First-principles data

When PdPtSi [F-43m] is calculated with r2SCAN, the bulk modulus K is 203 GPa.
When B2AsP [Cm] is calculated with PET-OMAD-S (machine-learned potential), the bulk modulus K is 151 GPa.
When ZrAgIn [F-43m] is calculated with HSEsol, the bulk modulus K is 108 GPa.
We ran PET-MAD-S 1.6 (machine-learned potential) on Sr5MgSe4S2 [C2/m] and found that its bulk modulus K is 50 GPa.
When Ni5Sb [Cmmm] is calculated with PET-OMat-S (machine-learned potential), the bulk modulus K is 181 GPa.
We ran PBEsol on MgHg2Cd2S5 [Imm2] and found that its bulk modulus K is 60 GPa.
When Sn2Pb5Si [P3m1] is calculated with PBEsol, the bulk modulus K is 35 GPa.
We ran PET-MAD-S 1.6+D3(BJ) (machine-learned potential) on CdHg2Zn3Te6 [P3m1] and found that its bulk modulus K is 45 GPa.
When KLiZnO2 [P3m1] is calculated with PBEsol, the bulk modulus K is 76 GPa.
When In5P4As [R3m] is calculated with PET-OMat-S (machine-learned potential), the bulk modulus K is 56 GPa.
We ran PBEsol on Al2Ga2GeO8 [C2/m] and found that its bulk modulus K is 174 GPa.
We ran PBEsol on HfTiPd [P4/nmm] and found that its bulk modulus K is 151 GPa.
When InGa2AlSb3As [P1] is calculated with HISS, the bulk modulus K is 61 GPa.
When ZrAuGa2 [P4/mmm] is calculated with PBEsol, the bulk modulus K is 130 GPa.
When HfRh2Fe [P4/mmm] is calculated with HSE06 (remark: not the ground state), the bulk modulus K is 167 GPa.
When Ta2WMoP4 [P-6m2] is calculated with SevenNet-l3i5 (machine-learned potential), the bulk modulus K is 248 GPa.
We ran MACE-MPA-0 (machine-learned potential) on Hf2InN [P6_3/mmc] and found that its bulk modulus K is 154 GPa.
When HfPdGa [P-6m2] is calculated with PBEsol, the bulk modulus K is 151 GPa.
We ran PET-OMat-S (machine-learned potential) on AlPd2Ga [Cmcm] and found that its bulk modulus K is 137 GPa.
When CrMnCoSi [F-43m] is calculated with r2SCAN (remark: doubtful: the run may have ended in a false, metastable or unconverged electronic or spin state), the bulk modulus K is 186 GPa.
We ran HSE06+D3(BJ) on InGaS2Se [Cmc21] and found that its bulk modulus K is 45 GPa.
We ran PBEsol on K6B2Sb2AsP [P1] and found that its bulk modulus K is 16 GPa.
We ran PBEsol on Nb6TaAl [Cmmm] and found that its bulk modulus K is 177 GPa.
When Li2ScGaS4 [I-4] is calculated with PBEsol, the bulk modulus K is 42 GPa.
We ran PBEsol on ZrRuAu2 [P4/mmm] and found that its bulk modulus K is 203 GPa.
We ran r2SCAN on rhombohedral BaTiO3 (under an applied pressure of 5 GPa) and found that its bulk modulus K is 152 GPa. In the lab, BaTiO3 (rhombohedral perovskite, R3m) shows a bulk modulus of 124 GPa (175 K, high-pressure neutron powder diffraction).
When Pt3S4Te2 [C2/m] is calculated with rVV10, the bulk modulus K is 45 GPa.
We ran PBEsol on Ga2Ge2O7 [C2/m] and found that its bulk modulus K is 156 GPa.
When Na3LuCl6 [R3] is calculated with PET-MAD-S 1.6+D3(BJ) (machine-learned potential), the bulk modulus K is 23 GPa.
When Na2CdZn3AlGaTe8 [P1] is calculated with PBEsol, the bulk modulus K is 36 GPa.
When NaAgSe [F-43m] is calculated with PET-OMAD-S+D3(BJ) (machine-learned potential), the bulk modulus K is 52 GPa.
When HfCu2Zn [Fm-3m] is calculated with PBEsol, the bulk modulus K is 146 GPa.